DFT results

Compound, Symmetry, System, Theory, Remark, Result, experimental value
O1 Se2 V1 Y1, C2/m, at 10 GPa, DFT-r2SCAN, -, net moment 0.40 μB/atom, -
Pt1 Rh1, Pmmn, -, RPA@r2SCAN, -, energy relative to the P4/mmm structure -2.01 meV/atom, -
Ga2 Rh1 Sc3, P4/mmm, -, PET-OMat-S (machine-learned potential), doubtful: it relaxed to a cell whose proportions differ from the given one's by over 8%; without LO-TO splitting, top optical phonon 268 cm-1, -
Hg3 Se2 Te1, P3m1, on the lattice of Cd3Se2Te, LC-ωPBE, -, theoretical band gap 3.80 eV, -
Co1 Pt1 Se4, P2/m, "+3% uniaxial strain along [010], other dimensions held", r2SCAN+rVV10, -, lowest optical phonon at the zone centre (negative if imaginary) 112.0 cm⁻¹, -
Pt2AgGa, P4/mmm, -, WC, -, volume 15.2 Å³/atom, -
Mg4 S3 Se2 Sn1, Imm2, -, PET-OMAD-S (machine-learned potential), without LO-TO splitting, top optical phonon 310 cm-1, -
Ba1 Cu1 Se3 Y1, Cmcm, -, DFT-r2SCAN, -, energy of formation -1.85 eV/atom, -
α-alane (AlH₃), -, -, DFT-PBEsol, -, volume 8.0 Å³/atom, "AlH3 (Pnnm): volume = 9.52 Å³/atom (293 K, diffraction)"
ordered PbSe₀.₅Te₀.₅, P4/nmm, +2.4% biaxial strain in the (001) plane, r2SCAN+rVV10, -, volume 33.1 Å³/atom, -
Br6 Ca2 Pb1, C2/m, -, TASK, doubtful, mean electron mass 1.14 m_e, -
Ga1 I1 Se1, C2/m, -, PET-OMat-S+D3(BJ) (machine-learned potential), -, volume 31.0 Å³/atom, -
K4Cu4SeS3, Imm2, -, PET-MAD-S 1.6 (machine-learned potential), -, shear modulus (Hill average) 27.62 GPa; Young's modulus (Hill average) 67.94 GPa; highest zone-centre vibration of the computed cell 317.1 cm⁻¹; energy of mixing from KCuSe and KCuS in the P63/mmc structure 5.532 meV/atom; Poisson's ratio (Hill average) 0.230; longitudinal speed of sound in a polycrystal 4.649 km/s, -
O2 Sr1 Zn1, Cmcm, on the lattice of BaZnO2, DD-RSH-CAM, -, theoretical band gap 4.38 eV, "O2 Sr1 Zn1 (Pnma): band gap = 3.95 eV (nanostructure, optical absorption edge)"
Cd1 Li1 P1 Se4, I4̄, -, DFT-r2SCAN, -, lowest optical phonon at the zone centre (negative if imaginary) 38.37 cm⁻¹; mean electronic relative permittivity 5.154; long-wavelength refractive index (mean over directions) 2.270; birefringence (extraordinary less ordinary index) 0.012, -
Br3 Sb1, P1̄, at 3 GPa, HSE06+D3(BJ), -, volume 28.6 Å³/atom, Br3 Sb1 (P212121) at ambient pressure: volume = 34.39 Å³/atom (diffraction)